Q: What does HSE06 give for orthorhombic TiSn3O8 (space group Immm)?
A: The calculated minimum vertical gap between the valence and conduction bands is 3.81 eV.

Q: What does HSE06 give for monoclinic CdZn2O3 (space group Cc)?
A: The calculated minimum vertical gap between the valence and conduction bands is 1.72 eV.

Q: What does HSE06 give for orthorhombic Cu2SnSe2S (space group Cmc2_1)?
A: The calculated minimum vertical gap between the valence and conduction bands is 0.62 eV, the density is 5.36 g/cm³ and the energy relative to the most stable decomposition products is 19 meV/atom.

Q: What does HSE06 give for monoclinic Ba3BiRuIrO9 (space group Cc)?
A: The calculated minimum vertical gap between the valence and conduction bands is 1.51 eV.

Task: estimate the HSE06 result for hexagonal actinium mononitride (AcN) (space group P6_3mc).
Answer: calculated minimum vertical gap between the valence and conduction bands 1.56 eV

Q: What does HSE06 give for rhombohedral CoPtF6 (space group R-3)?
A: The calculated minimum vertical gap between the valence and conduction bands is 3.30 eV.

Q: What does HSE06 give for tetragonal rubidium niobate (RbNbO3) (space group P4mm)?
A: The calculated minimum vertical gap between the valence and conduction bands is 4.07 eV.

Q: What does HSE06+D3 give for orthorhombic stannic sulfide (SnS2) (space group Ibam)?
A: The calculated minimum vertical gap between the valence and conduction bands is 3.04 eV, the density is 3.70 g/cm³ and the energy relative to the most stable decomposition products is 171 meV/atom.
Experimentally, SnS2 (P-3m1) has a smallest direct gap of 2.88 eV (optical measurement). Experimentally, SnS2 (berndtite, P-3m1) has a density of 4.5 g/cm³ (synthetic).

Task: estimate the HSEsol result for K2HgSnTe4 (space group I-42m).
Answer: calculated minimum vertical gap between the valence and conduction bands 1.46 eV, calculated band-gap energy (incl. SOC) 0.97 eV, density 5.63 g/cm³ and energy relative to the most stable decomposition products -11 meV/atom

Task: estimate the r²SCAN+U result for LiNiNbO4 (space group P4322).
Answer: calculated minimum vertical gap between the valence and conduction bands 4.17 eV

Task: estimate the HSE06 result for Ba5Ga6O14 (space group Cmc21).
Answer: calculated minimum vertical gap between the valence and conduction bands 4.69 eV

Q: What does HSE06 give for NaZnAs (space group P4/nmm)?
A: The calculated minimum vertical gap between the valence and conduction bands is 1.15 eV, the density is 4.41 g/cm³ and the energy relative to the most stable decomposition products is -93 meV/atom.